| Crystal | Symmetry | Case | measured | Functional | Remark | Result |
|---|---|---|---|---|---|---|
| Ga2PAs | P3m1 | +0.8% biaxial strain in the (0001) plane | - | DFT (PBEsol) | - | cell length a 3.940 Å; lattice parameter c 6.427 Å; D_calc 4.715 g cm⁻³; mean nearest-neighbour (NN) spacing 2.389 Å; shortest Ga nearest-neighbour distance 2.366 Å; longest Ga bond length in the first coordination shell 2.457 Å |
| SrCaVO4 | I4mm | -2.4% uniaxial strain along [001] | - | DFT (PBEsol) | - | average transverse strain 0.717 % |
| SiGe | P3m1 | -1% uniaxial strain along [1-100] | Si0.5Ge0.5 (diamond-type random alloy, Fd-3m): highest zone-centre phonon = 490 cm⁻¹ (film, 300 K, Raman scattering) | Tersoff (force field) | without LO-TO splitting | highest phonon wavenumber at q = 0 (without LO–TO splitting) 504 cm-1 |
| Al2PSb | P3m1 | - | - | DFT (LDA) | without LO-TO splitting | highest phonon wavenumber at q = 0 (without LO–TO splitting) 417 cm-1 |
| SnH2 | Fm-3m | - | - | DFT (PBE) | - | bulk modulus B 38 GPa |
| KTaS3 | R3c | - | - | DFT (PBE) | without LO-TO splitting | highest phonon wavenumber at q = 0 (without LO–TO splitting) 470 cm-1 |
| Ti2ZrHfO8 | P2 | - | - | DFT (r2SCAN) | - | calculated energy band gap 3.18 eV |
| RuTiSr2O6 | P4/mmm | at 3 GPa | - | DFT (PBEsol) | doubtful | V/N 11.6 Å^3/atom |
| Ba3SiS | P3m1 | at 2 GPa | - | DFT (r2SCAN) | - | calculated energy band gap 0.60 eV |
| rhombohedral Sb | R-3m | - | volume = 30.14 Å³/atom (diffraction) | DFT (PBEsol) | - | V/N 29.8 Å^3/atom |
| YSc2N3 | I4/mmm | +2.4% biaxial strain in the (001) plane, other dimensions held | - | PET-OMat-S (machine-learned potential) | - | lowest zone-center optical phonon frequency (negative if imaginary) -30.85 cm-1 |
| Al3As2Sb | P3m1 | - | - | DFT (PBEsol) | - | calculated energy band gap 0.68 eV |
| t-hafnium oxide | - | - | HfO2 (P21/c): volume = 11.53 Å³/atom (diffraction) | DFT (PBEsol) | - | V/N 10.8 Å^3/atom |
| PtVGeSi | Pm | +1.5% biaxial strain in the (001) plane | - | rev-vdW-DF2 | - | V/N 15.7 Å^3/atom |
| Co2IrTa | P4/mmm | +2.25% shear strain between [110] and [001] | - | DFT (PBE) | without LO-TO splitting | highest phonon wavenumber at q = 0 (without LO–TO splitting) 241 cm-1 |
| Co3VN | Pm-3m | - | - | DFT (PBE) | - | V/N 10.5 Å^3/atom |
| Co6FeMn | P4/mmm | -0.8% biaxial strain in the (110) plane | - | SevenNet-0 (machine-learned potential) | - | strain energy per atom 1.155 meV/atom; average in-plane normal stress (+ tensile, − compressive) -2.116 GPa |
| magnesium ferrite (MgFe2O4) | I41/amd | - | MgFe2O4 (spinel, Fd-3m): density = 4.52 g/cm³ (given as specific gravity) | DFT (PBEsol) | - | cell length a 5.862 Å; lattice parameter c 8.607 Å; D_calc 4.491 g cm⁻³; mean nearest-neighbour (NN) spacing 1.982 Å; shortest Fe nearest-neighbour distance 1.987 Å; longest Fe bond length in the first coordination shell 2.056 Å |
| Sn2Co3S2 | R-3m | no spin | - | WC | doubtful: it includes the strain energy of another functional's geometry | energy relative to the ferromagnetically initialized state 8.58 meV per Co atom |
| TiHfPb2O6 | P4/mmm | at 5 GPa | - | MACE-MPA-0 (machine-learned potential) | - | V/N 13.1 Å^3/atom |
| rock salt strontium selenide | Fm-3m | at 2 GPa | SrSe (Fm-3m) at ambient pressure: volume = 30.23 Å³/atom (diffraction) | PBEsol+D3(BJ) | - | V/N 27.6 Å^3/atom |
| Ti3SrBa2O9 | Cmmm | +2% biaxial strain in the (001) plane | - | DFT (PBEsol) | - | electron effective mass 0.58 m_0 |
| CuLiS | P63/mmc | +3% biaxial strain in the (0001) plane, other dimensions held | - | DFT (r2SCAN) | without LO-TO splitting | highest phonon wavenumber at q = 0 (without LO–TO splitting) 343 cm-1 |
| TiMg2GeO6 | R3 | at 5 GPa | - | DFT (r2SCAN) | - | cell length a 4.973 Å; lattice parameter c 13.60 Å; D_calc 4.533 g cm⁻³; mean nearest-neighbour (NN) spacing 1.890 Å; shortest Ti nearest-neighbour distance 1.880 Å; longest Ti bond length in the first coordination shell 2.056 Å |
| NiCo3Fe4 | Pmm2 | +2% biaxial strain in the (010) plane, other dimensions held | - | DFT (PBEsol) | - | net magnetic moment μ 1.94 μB per atom |
| rock salt sodium iodide | - | +2.4% biaxial strain in the (001) plane, other dimensions held | unstrained NaI (Fm-3m): band gap = 5.9 eV (at an uncertain temperature) | GW (G₀W₀@LDA) | - | calculated smallest direct gap 5.542 eV |
| HfMg2SiO6 | Cc | - | - | WC | - | calculated energy band gap 4.55 eV |
| CoNiSi4 | P4/mmm | - | - | DFT (PBE) | - | V/N 13.1 Å^3/atom |
| spinel Ni2MgO4 | - | no spin | - | DFT (PBEsol) | doubtful | electronic DOS in a window of about ±0.4 eV centered on the Fermi energy 0.886 states/eV per atom |
| In4ClI3 | P3m1 | - | - | DFT (LDA) | doubtful | Voigt–Reuss–Hill shear modulus 7.38 GPa; modulus of elasticity (Hill average) 19.72 GPa; second-order elastic constant C11 28.52 GPa; second-order elastic constant C12 20.24 GPa; second-order elastic constant C13 11.24 GPa; second-order elastic constant C33 37.57 GPa |
| alpha-quartz silica | P3121 | +1.5% biaxial strain in the (0001) plane | unstrained SiO2 (P3221): highest zone-centre phonon = 1157 cm⁻¹ (1.5 K, infrared reflectivity fit) | DFT (PBEsol) | without LO-TO splitting | highest phonon wavenumber at q = 0 (without LO–TO splitting) 1145 cm-1 |
| InGaAl2O6 | R3 | - | - | DFT (PBEsol) | - | calculated smallest direct gap 3.392 eV |